When ZrTi2O6 in P1, No. 1 is calculated with HSE06, the ε∞ is 5.33, the index of refraction (n) is 2.31, the birefringence is 0.164, the sub-bandgap reflectance is 0.156 and the αel is 13.8 Å³ per formula unit.
When BaAu2GeSeS3 in P1, No. 1 is calculated with HSE06, the ε∞ is 6.07, the index of refraction (n) is 2.46, the birefringence is 0.248, the sub-bandgap reflectance is 0.178 and the αel is 30.4 Å³ per formula unit.
When K2S2 in P-62m, No. 189 is calculated with HSE06, the ε∞ is 2.94, the index of refraction (n) is 1.71, the birefringence is 0.219, the sub-bandgap reflectance is 0.069 and the αel is 11.2 Å³ per formula unit.
When K3HoV2O8 in P-3m1, No. 164 is calculated with r²SCAN, the ε∞ is 3.17, the index of refraction (n) is 1.78, the birefringence is 0.010, the sub-bandgap reflectance is 0.079, the αel is 22.7 Å³ per formula unit and the largest ωLO among the polar modes is 1011 1/cm.
We ran r²SCAN on RbSr(BH4)3 in Pna21 and found that its ε∞ is 2.48, its index of refraction (n) is 1.58, its birefringence is 0.003, its sub-bandgap reflectance is 0.050, its αel is 15.1 Å³ per formula unit and its largest ωLO among the polar modes is 2480 1/cm.
When Mg2TeO5 in C2/c, No. 15 is calculated with HSE06, the ε∞ is 3.20, the index of refraction (n) is 1.79, the birefringence is 0.068, the sub-bandgap reflectance is 0.080 and the αel is 8.96 Å³ per formula unit.
When Mn2PtSe6 in C2/m, No. 12 is calculated with HSE06, the ε∞ is 17.9, the index of refraction (n) is 4.23, the birefringence is 1.876, the sub-bandgap reflectance is 0.381 and the αel is 40.2 Å³ per formula unit.
We ran r²SCAN on Cu3TaTeS3 in R3m, No. 160 and found that its ε∞ is 6.53, its lattice contribution to the static dielectric constant is 0.30, its index of refraction (n) is 2.55, its birefringence is 0.036, its sub-bandgap reflectance is 0.191 and its αel is 27.3 Å³ per formula unit.
We ran HSE06 on LuTaO4 in I41/a, No. 88 and found that its ε∞ is 4.14, its index of refraction (n) is 2.04, its birefringence is 0.048, its sub-bandgap reflectance is 0.116 and its αel is 8.69 Å³ per formula unit. In the lab, LuTaO4 (M'-type fergusonite, P2/a, P2/c) shows an electronic permittivity of 4.18 (ceramic, 300 K, infrared reflectivity fit).
When PbBrCl in Pnma, No. 62 is calculated with HSE06, the ε∞ is 5.27, the index of refraction (n) is 2.30, the birefringence is 0.058, the sub-bandgap reflectance is 0.155 and the αel is 11.4 Å³ per formula unit.
We ran HSE06 on Mn2ZrWO8 in Cmmm and found that its ε∞ is 5.19, its index of refraction (n) is 2.28, its birefringence is 0.446, its sub-bandgap reflectance is 0.152 and its αel is 19.3 Å³ per formula unit.
When CoP2O6 in C2/c, No. 15 is calculated with r2SCAN+U and HSE06, the ε∞ is 2.67, the lattice contribution to the static dielectric constant is 3.11, the index of refraction (n) is 1.63, the birefringence is 0.019, the sub-bandgap reflectance is 0.058 and the αel is 9.16 Å³ per formula unit.
We ran HSE06 on BaZnIrO5 in C2/c, No. 15 and found that its ε∞ is 6.84, its index of refraction (n) is 2.61, its birefringence is 0.347, its sub-bandgap reflectance is 0.200 and its αel is 17.6 Å³ per formula unit.
We ran HSE06 on C4H4CuN4O6 in Pmna, No. 53 and found that its ε∞ is 2.76, its index of refraction (n) is 1.66, its birefringence is 0.078, its sub-bandgap reflectance is 0.062 and its αel is 17.2 Å³ per formula unit.
We ran r²SCAN on wurtzite-kesterite Cu2ZnSiS4 and found that its ε∞ is 6.74, its lattice contribution to the static dielectric constant is 2.01, its index of refraction (n) is 2.60, its birefringence is 0.052, its sub-bandgap reflectance is 0.197 and its αel is 22.5 Å³ per formula unit.
We ran r2SCAN and r2SCAN+rVV10 on Rb2PtSe2 in Immm, No. 71 and found that its ε∞ is 5.42, its lattice contribution to the static dielectric constant is 2.77, its index of refraction (n) is 2.33, its birefringence is 0.882, its sub-bandgap reflectance is 0.159 and its αel is 20.4 Å³ per formula unit.